Calculated properties

We ran PBEsol on rock-salt NaF (Fm-3m) (at p = 3 GPa) and found that its cell length a is 4.547 Å, its mass per unit volume is 2.967 g cm⁻³, its nearest-neighbor distance averaged over all atoms is 2.273 Å, its minimum distance from Na to its nearest neighbors is 2.273 Å, its longest Na bond length in the first coordination shell is 2.273 Å and its volumetric strain is -5.191 %. As measured, NaF (cubic, Fm-3m) at ambient pressure has a = 4.62 Å and a density of 2.79 g/cm³ (single crystal, 298 K).
We ran PBEsol on Al2AgTi (P4/mmm) and found that its cell length a is 4.067 Å, its c-axis length is 3.800 Å, its mass per unit volume is 5.539 g cm⁻³ and its nearest-neighbor distance averaged over all atoms is 2.783 Å.
We ran PBEsol on L21 AlRu2Nb (at p = 12 GPa) and found that its cell length a is 6.035 Å, its mass per unit volume is 9.731 g cm⁻³, its nearest-neighbor distance averaged over all atoms is 2.613 Å, its minimum distance from Nb to its nearest neighbors is 2.613 Å, its longest Nb bond length in the first coordination shell is 2.613 Å and its volumetric strain is -4.265 %. When AlRu2Nb (Fm-3m) at ambient pressure is measured, a = 6.135 Å (diffraction).
We ran PBEsol on hcp Ru (P63/mmc) and found that its cell length a is 2.689 Å, its c-axis length is 4.250 Å, its mass per unit volume is 12.61 g cm⁻³, its nearest-neighbor distance averaged over all atoms is 2.632 Å, its minimum distance from Ru to its nearest neighbors is 2.632 Å and its longest Ru bond length in the first coordination shell is 2.689 Å. Experimentally, it has a = 2.704, c = 4.278 Å (powder, X-ray diffraction) and a density of 12.41 g/cm³ (hcp, 298 K).
When V (Im-3m) is calculated with PBEsol, the cell length a is 2.958 Å, the mass per unit volume is 6.537 g cm⁻³ and the nearest-neighbor distance averaged over all atoms is 2.562 Å. Measurements on V (Im-3m) find a = 3.04 Å (cubic) and a density of 6100 kg/m³ (at STP).
When AlB2N2P (I-4m2) is calculated with PBEsol, the cell length a is 2.969 Å, the c-axis length is 12.66 Å, the mass per unit volume is 3.203 g cm⁻³ and the nearest-neighbor distance averaged over all atoms is 1.765 Å.
We ran PBEsol on gamma-AlTi (P4/mmm) (under biaxial strain of +1.5% in the (001) plane) and found that its cell length a is 2.840 Å, its c-axis length is 3.960 Å, its mass per unit volume is 3.892 g cm⁻³, its nearest-neighbor distance averaged over all atoms is 2.820 Å, its minimum distance from Ti to its nearest neighbors is 2.820 Å and its longest Ti bond length in the first coordination shell is 2.840 Å. Experiment gives AlTi (tetragonal P4/mmm) a = 2.826, c = 4.074 Å (phase in multiphase Dy-doped Ti-Al alloy, XRD Rietveld refinement). Experiment gives unstrained AlTi (γ, P4/mmm) a density of 3.7 g/cm³.
When chalcopyrite Ga0.5Al0.5N is calculated with PBEsol, the cell length a is 4.434 Å, the c-axis length is 8.883 Å, the mass per unit volume is 4.744 g cm⁻³ and the nearest-neighbor distance averaged over all atoms is 1.906 Å.
When AlBAs2 (R3m) is calculated with PBEsol, the cell length a is 3.678 Å, the c-axis length is 18.61 Å, the mass per unit volume is 4.287 g cm⁻³, the nearest-neighbor distance averaged over all atoms is 2.180 Å, the minimum distance from B to its nearest neighbors is 2.073 Å and the longest B bond length in the first coordination shell is 2.220 Å.
When cubic TaC (at p = 5 GPa) is calculated with PBEsol, the cell length a is 4.418 Å, the mass per unit volume is 14.86 g cm⁻³, the nearest-neighbor distance averaged over all atoms is 2.209 Å, the minimum distance from Ta to its nearest neighbors is 2.209 Å, the longest Ta bond length in the first coordination shell is 2.209 Å and the volumetric strain is -1.400 %. In experiments on TaC (NaCl type, Fm-3m) at ambient pressure, the density is 14.65 g/cm³ (X-ray). In experiments on TaC (fcc, Fm-3m) at ambient pressure, a = 4.43 Å (pyrolytic deposit).
When Janus SnSSe (P3m1) is calculated with PBE+D3(BJ), the cell length a is 3.753 Å, the c-axis length is 5.891 Å, the mass per unit volume is 5.308 g cm⁻³, the nearest-neighbor distance averaged over all atoms is 2.643 Å, the minimum distance from S to its nearest neighbors is 2.615 Å and the longest S bond length in the first coordination shell is 2.615 Å.
When TlNaO2 (R-3m) is calculated with PBEsol, the cell length a is 3.367 Å, the c-axis length is 16.49 Å, the mass per unit volume is 7.979 g cm⁻³ and the nearest-neighbor distance averaged over all atoms is 2.344 Å. As measured, TlNaO2 (R-3m) has a = 3.351, c = 16.52 Å (CsCl2I type).